Simulation summary

At the HSE12s level, the (11-20) surface of In3Al2PSb4 (space group R3m) (6.6 Å film) shows an ionization energy of 5.28 eV.
At the PBEsol level, the (001) facet of wolframite-type nickel molybdate (7.3 Å slab) (remark: not the ground state) shows an ionization energy of 6.10 eV.
At the r2SCAN-L level, the (010) facet of RbGeF2Cl (space group P2_1/m, No. 11) (9.0 Å slab) shows an ionization energy of 5.96 eV.
At the r²SCAN level, the (100) surface of In2Al3N5 (space group C2) (14.6 Å film) shows an ionization energy of 4.11 eV.
According to r2SCAN+D3(BJ)-ATM, the (10-10) facet of YAgSe2 (space group P-3m1, No. 164) (13.9 Å slab) has an ionization energy of 5.38 eV.
According to HISS, O substituting for F (site 6 of 6) in a sheet of CuV2F12 (2.08% O) (remark: doubtful) has an ionization energy of 10.87 eV.
At the PBEsol level, the (001) facet of ZnVO3 (space group Pnma, No. 62) (7.5 Å slab) shows an ionization energy of 4.62 eV.
At the HISS level, the (110) facet of GeSi2 (space group I4_1/amd, No. 141) (H-capped slab of thickness 6.9 Å) shows an ionization energy of 5.85 eV.
At the HISS+SOC level, the (100) surface of InGa4Sb5 (space group I-4) (14.7 Å film) shows an ionization energy of 5.03 eV.
At the HSE06 level, the (11-20) facet of BaOsF6 (space group R-3, No. 148) (7.5 Å slab) shows an ionization energy of 6.70 eV.
At the rVV10 level, the (100) facet of CaHOF (space group Pmn2_1, No. 31) (10.6 Å slab) shows an ionization energy of 5.94 eV.
At the TPSS level, the (001) surface of alpha-cristobalite BeF2 (space group P41212) (8.3 Å film) shows an ionization energy of 9.46 eV.
According to HISS+SOC, the (100) facet of AgCuAl2Se4 (space group I-42m, No. 121) (11.2 Å slab) has an ionization energy of 6.52 eV.
According to HSE06, the (11-20) facet of PbSnTe2 (space group R-3m, No. 166) (9.0 Å slab) has an ionization energy of 4.81 eV.
According to r²SCAN, the (10-11) surface of Zr2N2Se (space group P63/mmc) (9.2 Å film) has an ionization energy of 5.90 eV.
According to PBEsol, the (010) facet of AuAsTe (space group Cm, No. 8) (6.0 Å slab) has an ionization energy of 4.88 eV.
At the r²SCAN level, the (10-11) facet of hexagonal yttria (space group P-3m1, No. 164) (16.6 Å slab) shows an ionization energy of 1.93 eV.
According to rVV10, a sheet of CaO4Cl2 (space group Ccce, No. 68) (1-layer) has an ionization energy of 5.03 eV.
According to LDA, the (11-20) facet of KTlO2 (space group R-3m, No. 166) (6.9 Å slab) has an ionization energy of 4.95 eV.
According to optB88-vdW, the (110) facet of Pb3Sn2SeTe4 (space group I4/mmm, No. 139) (6.3 Å slab) has an ionization energy of 4.47 eV.
At the HSE06 level, the (11-20) facet of RbKAg2Te2 (space group P-3m1, No. 164) (9.5 Å slab) shows an ionization energy of 4.87 eV.
At the HSE06 level, the (001) surface of SiGe (space group Pnnm) (7.9 Å film, hydrogen-capped) shows an ionization energy of 4.96 eV.
According to mBEEF, the (010) facet of Ba2HgO2Br2 (space group C2/m, No. 12) (6.4 Å slab) has an ionization energy of 5.34 eV.
According to r²SCAN, the (001) facet of rock-salt tin monoselenide (14.9 Å slab) has an ionization energy of 4.02 eV. Experiment gives SnSe (orthorhombic (GeS-type, Pnma)) an ionisation energy of 4.92 eV ((100) face, XPS secondary cut-off).